Simulation summary

| Formula | Space group | Method | Calculated VBM–CBM gap [eV] | lab value |
|---|---|---|---|---|
| CuW3TeI5 | P-1 | DFT-HSE06 | 2.28 | - |
| Hf2CO2 | R-3m | r2SCAN+rVV10 | 1.19 | - |
| Cs2TeSe4 | Cmcm | an optimally tuned hybrid with spin-orbit coupling | 1.98 | - |
| LiAuIn2Te4 | I-4 | DFT-HSE06 | 1.18 | - |
| NaPd3O6 | C2/m | DFT-r2SCAN | 0.84 | - |
| ZnGeF6 | R-3 | DD-RSH-CAM with spin-orbit coupling | 11.95 | - |
| Y3Au4In5 | P-43m | DFT-r2SCAN | 0.00 | - |
| AcCmO3 | P3m1 | DFT-HSE06 | 4.80 | - |
| Li5HF6 | P1 | an optimally tuned hybrid | 14.10 | - |
| MgInAlTe4 | I-4 | r2SCAN+rVV10 | 1.75 | - |
| GaSiBr3 | P21/m | DFT-r2SCAN | 1.01 | - |
| Na5Mn6As6 | Cmm2 | DFT-PBE | 0.00 | - |
| FeAlO3 | Pna2_1 | r2SCAN+U | 2.60 | - |
| PtGeI6 | R-3 | DFT-HSE06 | 1.02 | - |
| SrB2O4 | Pbcn | GW (G0W0 from r2SCAN) | 8.24 | - |
| LaV2Ru2Cu | Cmcm | r2SCAN+rVV10 | 0.00 | - |
| defect chalcopyrite ZnAl2Te4 | - | DFT-HSE06 | 2.45 | - |
| MnF3 | P4/mbm | r2SCAN+U | 0.00 | - |
| ThCu2As2 | P-3m1 | DFT-r2SCAN | 0.23 | - |
| Cs2Cd3Se4 | Ibam | DFT-HSE06 | 2.59 | - |
| SiPNCl6 | C2/m | DFT-HSE06 | 4.51 | - |
| CdCl2-type CoCl2 | - | DFT-HSE06 | 4.16 | optical gap = 3.35 eV (single crystal, charge-transfer absorption edge) |
| UPtSn | F-43m | DFT-HSE06 | 0.97 | - |
| LuRuO4 | Cm | DFT-r2SCAN | 0.69 | - |
| LiYW2O8 | C2/c | DFT-HSE06 | 6.12 | - |
| Cs2AgCl4 | Cmce | HSEsol | 1.33 | - |
| RbCuAu2Te2 | Cmme | DFT-HSE06 | 1.08 | - |
| RbFePdF6 | P4/nmm | r2SCAN+U | 2.10 | - |
| chalcopyrite CdSiAs2 | - | HSEsol | 1.54 | band gap = 1.55 eV (chalcopyrite, at Γ) |
| LiBe4Al3N6 | P-3m1 | DFT-HSE06 | 5.03 | - |
| KSbO2 | C2/c | DFT-HSE06 | 2.91 | - |
| 4H-SnS2 | - | rev-vdW-DF2 | 1.02 | band gap = 2.22 eV (4-layer polytype, optical absorption) |